## SiO$_{2}$ (I4$_{1}$/amd)
B3LYP results
theoretical energy gap: 8.27 eV
experiment: SiO2 (amorphous): band gap = 8.8 eV (photoconductivity threshold taken as the gap)

## Fe$_{3}$PtNi (P4mm)
GGA-PBEsol results
length of lattice vector a: 2.655 Å
unit-cell parameter c: 17.03 Å
calculated density: 11.66 g/cc
average nearest-neighbour interatomic distance: 2.495 Å
minimum first-shell distance around Pt: 2.639 Å
distance from platinum to the furthest atom in its first coordination sphere: 2.662 Å

## ordered Hf$_{0.5}$Ti$_{0.5}$NbN$_{2}$ (P2/m), -0.5% uniaxial deformation along [001]
PET-OMat-S (machine-learned potential) results
volume: 10.9 Å^3/atom

## ZrSi5Ge5C (Cm)
PET-OMAD-S (machine-learned potential) results
remark: without LO-TO splitting
maximum zone-center phonon frequency (no LO-TO splitting): 713 cm^-1

## LaY$_{3}$O$_{6}$ (R3)
GGA-PBEsol results
length of lattice vector a: 5.858 Å
unit-cell parameter c: 15.02 Å
calculated density: 5.599 g/cc
average nearest-neighbour interatomic distance: 2.238 Å
minimum first-shell distance around Y: 2.218 Å
distance from yttrium to the furthest atom in its first coordination sphere: 2.333 Å

## LiSnTeSe (R3m)
PET-OMat-S (machine-learned potential) results
volume: 25.4 Å^3/atom

## ordered BiSbS$_{1.5}$TeSe$_{0.5}$, ultrathin sheet
GGA-PBEsol results
theoretical energy gap: 0.75 eV

## Al$_{2}$SnWO$_{8}$ (Cm)
GGA-PBE results
volume: 12.2 Å^3/atom

## MnS2 (Fd-3m)
r²SCAN results
theoretical energy gap: 0.00 eV
experiment: MnS2 (Pa-3): band gap = 2.0 eV (approximate value quoted from Zhou et al.)

## ordered Ge$_{0.75}$Si$_{0.25}$ (C2/m), -0.8% (100) biaxial strain
GFN1-xTB (tight binding) results
remark: without LO-TO splitting
maximum zone-center phonon frequency (no LO-TO splitting): 395 cm^-1

## ordered Cd$_{0.25}$Hg$_{0.25}$Zn$_{0.5}$S (P3m1)
PBEsol+D3(BJ) results
volume: 21.9 Å^3/atom

## ordered CuCl$_{0.25}$I$_{0.75}$ (Cm), under an applied pressure of 0.5 GPa
GGA-PBEsol results
theoretical energy gap: 0.78 eV

## In$_{3}$P$_{2}$As (P3m1)
PBE+D3 results
minimum optical phonon frequency ω$_{min}$ at the Γ point (imaginary modes negative): 40.20 cm^-1

## CoPtSi2 (P21), -1% biaxial strain in the (001) plane
MACE-MPA-0 (machine-learned potential) results
strain energy per atom: 0.593 meV/atom
average in-plane normal stress (+ tensile, − compressive): -0.741 GPa

## CuAlTi$_{2}$O$_{6}$ (R3), -1.2% (0001) biaxial strain
r²SCAN results
remark: doubtful
ε$_{∞}$ (isotropic average): 8.396
polarization-averaged long-wavelength refractive index: 2.898

## CsYHgSe$_{3}$ (Cmcm), under biaxial strain of +2% in the (001) plane, other dimensions fixed
GGA-PBEsol results
m$_{e}$*: 0.21 m₀

## LiC (Immm)
PBEsol0 results
theoretical E$_{g}$ (direct): 5.362 eV

## YPtBi (F$\bar{4}$3m)
GGA-PBEsol results
minimum optical phonon frequency ω$_{min}$ at the Γ point (imaginary modes negative): 116.3 cm^-1

## B$_{12}$PbSn (P4/mmm), under an applied pressure of 12 GPa
MACE-MPA-0 (machine-learned potential) results
volume: 9.7 Å^3/atom

## W3Nb3Al2C4 (P3m1)
GGA-PBE results
remark: doubtful: it includes the strain energy of another functional's geometry
heat of formation: -0.26 eV per atom

## La2NiTi3O10 (I-4m2), +1.5% biaxial strain in the (110) plane
GGA-PBEsol results
lattice strain perpendicular to the (110) planes: -1.027 %

## ordered Zr$_{0.5}$Hf$_{0.5}$O$_{2}$ (I$\bar{4}$m2), -1.5% (001) biaxial strain
optB88-vdW results
remark: doubtful
hole effective mass m$_{h}$* harmonically averaged over directions: 2.175 m₀

## In3GaO6 (R3), +1.5% biaxial strain in the (0001) plane, other dimensions held
GGA-PBEsol results
m$_{e}$*: 0.15 m₀

## Ti2SiN (R-3m), +2.25% biaxial strain in the (11-20) plane
GGA-PBE results
electronic DOS in a window of about ±0.2 eV centered on the Fermi energy: 0.661 states/eV per atom
mean magnitude of the group velocity on the Fermi surface: 3.913 10⁵ m/s
strain energy per atom: 10.95 meV/atom
average in-plane normal stress (+ tensile, − compressive): 6.276 GPa